{"compound": "LuCuAl", "space_group": "P6̄2m", "method": "DFT-r2SCAN", "shear modulus μ [GPa]": 54, "Young's modulus (Y) [GPa]": 136}
{"compound": "V₆OsZn", "space_group": "Pm3̄", "method": "DFT-r2SCAN", "volumetric mass density [g/cm3]": 8.74, "cohesive energy per atom [eV per atom]": 4.91, "N(EF) [per eV per atom]": 0.75}
{"compound": "PbPt₂I₆", "space_group": "C2/m", "method": "DFT-HSE06", "calculated Eg [eV]": 1.85}
{"compound": "LaMgAl₂", "space_group": "Cmcm", "method": "a learned potential, quasi-harmonic to first order, on a structure that the potential relaxed and DFT didn't", "direction-averaged linear CTE at 300 K (MLIP) [10⁻⁶/K]": 11.4, "mean αL (ML potential, 300–1000 K) [10⁻⁶/K]": 12.1, "mean Grüneisen constant at 300 K using a machine-learned force field": 1.28, "thermal pressure coefficient at 300 K from a machine-learning potential [MPa/K]": 2.01, "αa(300 K) from a machine-learned interatomic potential [10⁻⁶/K]": 13.1, "coefficient of thermal expansion in the b direction at 300 K calculated with a machine learning interatomic potential [10⁻⁶/K]": 10.1}
{"compound": "NiMnTiO₄", "space_group": "Imma", "method": "DFT-PBEsol", "cell volume per atom [Å^3/atom]": 10.5}
{"compound": "IrBeB", "space_group": "P6₃mc", "method": "DFT-r2SCAN", "cell volume per atom [Å^3/atom]": 10.0}
{"compound": "FLiBe", "space_group": "I4̄2d", "method": "DFT-HSE06", "calculated Eg^dir [eV]": 10.39}
{"compound": "magnesium ferrite", "space_group": "R3m", "method": "DFT-r2SCAN", "volumetric mass density [g/cm3]": 4.49, "energy relative to the most stable decomposition products [meV per atom]": 47, "cohesive energy per atom [eV per atom]": 5.23, "experiment": "MgFe2O4 (spinel, Fd-3m): density 4.52 g/cm³ (X-ray density)"}
{"compound": "GaAlGe₂Te₂", "space_group": "R3m", "method": "DFT-r2SCAN", "magnetic moment per atom [μB per atom]": 0.00}
{"compound": "TmWIr6", "space_group": "Fm-3m", "method": "DFT-r2SCAN", "cell volume per atom [Å^3/atom]": 15.1}
{"compound": "K₂SbAs₃Te₂", "space_group": "P1̄", "method": "DFT-r2SCAN", "enthalpy of formation [eV per atom]": -0.53}
{"compound": "K₂Ag₄S₃", "space_group": "P4̄2m", "method": "DFT-PBE", "enthalpy of formation [eV per atom]": -0.43}
{"compound": "LaCd₂", "space_group": "P6/mmm", "method": "DFT-r2SCAN", "shear modulus μ [GPa]": 24, "Young's modulus (Y) [GPa]": 61}
{"compound": "KBaTiOsO₆", "space_group": "P4/nmm", "method": "r²SCAN+U", "cell volume per atom [Å^3/atom]": 12.5}
{"compound": "mercuric fluoride", "space_group": "Pnma", "method": "DFT-r2SCAN", "enthalpy of formation [eV per atom]": -1.53, "experiment": "HgF2 (fluorite (C1), Fm-3m): formation enthalpy -422.6 kJ/mol (298.15 K)"}
{"compound": "U2Ta6N9", "space_group": "C2/m", "method": "DFT-r2SCAN", "magnetic moment per atom [μB per atom]": 0.18}
{"compound": "As₂TeSe₂", "space_group": "P1", "method": "DFT-HSE06", "calculated Eg [eV]": 1.35, "experiment": "As2TeSe2 (amorphous): optical gap 1.0 eV (298 K, photon energy where absorption coefficient is about 8 cm-1, optical transmission)"}
{"compound": "Cs₂AgHgF₆", "space_group": "P4₂/mnm", "method": "a test of r²SCAN's magnetic order (no splitting calculated)", "mean altermagnetic spin-splitting energy calculated with the HSE06 hybrid functional [eV]": 0.000}
{"compound": "LiB₂N₂", "space_group": "Immm", "method": "DFT-r2SCAN", "magnetic moment per atom [μB per atom]": 0.00}
{"compound": "MnPO₄·H₂O", "space_group": "C2/c", "method": "DFT-r2SCAN", "cell volume per atom [Å^3/atom]": 9.9, "experiment": "volume 9.76 Å³/atom (diffraction)"}
{"compound": "BaNi₂Sb₂", "space_group": "P4/nmm", "method": "DFT-r2SCAN", "shear modulus μ [GPa]": 31, "Young's modulus (Y) [GPa]": 82}
{"compound": "cobalt carbodiimide", "space_group": "P6₃/mmc", "method": "DFT-HSE06", "calculated Eg [eV]": 3.21}
{"compound": "K₂NaAlH₅", "space_group": "Pmm2", "method": "GW (G₀W₀@r²SCAN)", "calculated Eg [eV]": 1.61}
{"compound": "NiCrIO₆", "space_group": "P4₂nm", "method": "r²SCAN+U", "magnetic moment per atom [μB per atom]": 0.00}
{"compound": "ScRh₂Si", "space_group": "Fm3̄m", "method": "DFT-r2SCAN", "magnetic moment per atom [μB per atom]": 0.17}
{"compound": "Ba₂La₃Sb₃As", "space_group": "P6₃/mcm", "method": "DFT-r2SCAN", "enthalpy of formation [eV per atom]": -1.39}
{"compound": "iron palladium", "space_group": "Fd3̄m", "method": "DFT-r2SCAN", "volumetric mass density [g/cm3]": 9.75, "energy relative to the most stable decomposition products [meV per atom]": 92, "cohesive energy per atom [eV per atom]": 4.41, "N(EF) [per eV per atom]": 0.77}
{"compound": "BaNb₃O₆", "space_group": "P4/mmm", "method": "DFT-r2SCAN", "volumetric mass density [g/cm3]": 6.19, "energy relative to the most stable decomposition products [meV per atom]": 59, "cohesive energy per atom [eV per atom]": 6.66, "N(EF) [per eV per atom]": 0.16}
{"compound": "Li₄Mo₃O₁₁", "space_group": "C2", "system": "spin-unpolarized", "method": "DFT-r2SCAN", "cell volume per atom [Å^3/atom]": 15.1}
{"compound": "Fe₃OsN₄", "space_group": "I4̄2m", "method": "DFT-r2SCAN", "enthalpy of formation [eV per atom]": 0.09}
{"compound": "CuAu-type copper gallium sulfide", "method": "r²SCAN+rVV10", "enthalpy of formation [eV per atom]": -0.70}
{"compound": "Rb₂Hg₃F₉", "space_group": "P3̄m1", "method": "DFT-r2SCAN", "cell volume per atom [Å^3/atom]": 18.9}